Compound & Symmetry & Case & Theory & Remark & Result & experiment \\
\hline
B20 MnSi & P2$_1$3 & - & DFT (PBEsol) & - & calculated density 6.170 g cm⁻³; average nearest-neighbour interatomic distance 2.260 Å; a-axis lattice constant 4.471 Å; mean distance between the manganese site and the 13 closest atoms 2.558 Å & density 5.9 g/cm³ (given as specific gravity), a = 4.557 Å (cubic) \\
lithium niobite (LiNbO$_2$) & - & (0001)-plane biaxial strain: +1% & GW (G0W0 from PBE) & - & calculated band-gap energy 2.33 eV & - \\
PtPd$_2$NiSi$_4$ & Pm & (001)-plane biaxial strain: -1% & DFT (PBE) & - & calculated band-gap energy 0.00 eV & - \\
Zr$_2$TiMoN$_4$ & I-4m2 & (001)-plane biaxial strain: +1% & DFT (PBEsol) & - & mean density of states in a window of roughly ±0.2 eV centred on E$_F$ 0.553 states/eV per atom; ΔE vs. the undeformed cell 4.432 meV atom⁻¹; avg. in-plane stress (+ = tension) 6.459 GPa & - \\
Lu$_2$NiSi$_3$ & Pnnm & - & DFT (PBE) & - & a-axis lattice constant 10.27 Å; b-axis length 10.29 Å; unit-cell edge length c 3.932 Å & - \\
SrSiCS & - & 2D sheet & DFT (PBEsol) & - & average nearest-neighbour interatomic distance 2.061 Å; separation of the outermost nuclei along the surface normal 4.021 Å; a-axis lattice constant 3.673 Å; mean distance between the strontium site and the 3 closest atoms 2.411 Å & - \\
PtPd$_2$NiSi$_2$ & P3m1 & - & PET-OMat-S (machine-learned potential) & - & Hill shear modulus 49.35 GPa; E$_{Hill}$ 133.7 GPa; C$_{11}$ 262.9 GPa; C$_{12}$ 152.6 GPa; C$_{13}$ 129.9 GPa; C$_{33}$ 140.8 GPa & - \\
Mg3CdZn2O6 & Cm & +2.4% biaxial strain in the (001) plane, other dimensions held & DFT (PBEsol) & - & ΔE vs. the undeformed cell 11.15 meV atom⁻¹; avg. in-plane stress (+ = tension) 6.152 GPa & - \\
MnB$_2$ & P6/mmm & sheared by +6.75% between the [11-20] and [0001] axes & DFT (PBE) & not the ground state & mean density of states in a window of roughly ±0.2 eV centred on E$_F$ 0.322 states/eV per atom; mean carrier speed at the Fermi energy 4.698 10⁵ m/s; degree of spin polarisation around E$_F$ 2.25 %; largest local magnetic moment (spin contribution) 1.814 μB; ΔE vs. the undeformed cell 14.46 meV atom⁻¹; shear stress component 9.128 GPa & unstrained MnB2 (P6/mmm): ordered moment 2.6 μB (powder, for Mn, neutron diffraction) \\
CoCuAl4 & P4/mmm & - & DFT (PBE) & - & formation energy per atom -0.22 eV atom⁻¹ & - \\
Hf$_4$ZrC$_5$ & R-3m & (0001)-plane biaxial strain: -0.75% & DFT (PBE) & - & calculated band-gap energy 0.00 eV & - \\
Al & Fm-3m & started as fcc & revPBE+D3(BJ) & - & V/N 15.4 Å^3/atom & volume 16.60 Å³/atom (diffraction) \\
PtPdGeSi & Pm & +2.4% strain applied along the [100] axis & r2SCAN meta-GGA & - & a-axis lattice constant 5.809 Å; b-axis length 3.558 Å; unit-cell edge length c 6.101 Å; calculated density 10.60 g cm⁻³; average nearest-neighbour interatomic distance 2.455 Å; shortest Ge–neighbor distance in the first coordination shell 2.506 Å & - \\
RuNiCu2Al4 & Pmmm & - & DFT (PBEsol) & - & formation energy per atom -0.48 eV atom⁻¹ & - \\
γ-PtBi$_2$ & - & - & r2SCAN+rVV10 & - & mean density of states in a window of roughly ±0.4 eV centred on E$_F$ 0.386 states/eV per atom & - \\
Cu$_7$Al$_2$Ga$_2$ & P-6m2 & +3% uniaxial deformation along [1-100], cell otherwise fixed & PET-MAD-S 1.6 (machine-learned potential) & - & ΔE vs. the undeformed cell 7.525 meV atom⁻¹; uniaxial tensile stress (negative in compression) 5.920 GPa & - \\
TiSiO4 & Pmma & +2.25% biaxial strain in the (001) plane, other dimensions held & DFT (PBE) & - & calculated E$_g$ (direct) 3.185 eV & - \\
SnGeSeTe & Pm & sheared by +1.8% between the [100] and [010] axes & GW (G0W0 from PBEsol) & - & calculated E$_g$ (direct) 0.866 eV & - \\
Sc$_5$In$_2$N$_7$ & C2/m & (001)-plane biaxial strain: -0.75% & DFT (PBEsol) & - & V/N 11.5 Å^3/atom & - \\
alpha-quartz SiO2 & P3121 & +1.5% biaxial strain in the (0001) plane & rigid-ion Morse (force field) & - & ΔE vs. the undeformed cell 1.595 meV atom⁻¹; avg. in-plane stress (+ = tension) 1.313 GPa & - \\
Zn5SSe3Te & Imm2 & +1.6% biaxial strain in the (001) plane & Stillinger-Weber (force field) & - & V/N 23.8 Å^3/atom & - \\
TaVO$_5$ & Pmn2$_1$ & - & PW91 & - & calculated band-gap energy 1.64 eV & - \\
Na$_2$Bi$_2$S$_3$Se & Imm2 & - & DFT (PBE) & - & a-axis lattice constant 5.725 Å; b-axis length 5.795 Å; unit-cell edge length c 11.95 Å; calculated density 5.354 g cm⁻³; average nearest-neighbour interatomic distance 2.838 Å; shortest Na–neighbor distance in the first coordination shell 2.863 Å & - \\
NbS$_2$ & - & 2D sheet & DFT-LDA & - & average nearest-neighbour interatomic distance 2.449 Å; separation of the outermost nuclei along the surface normal 3.106 Å; a-axis lattice constant 3.280 Å; mean distance between the niobium site and the 6 closest atoms 2.449 Å & - \\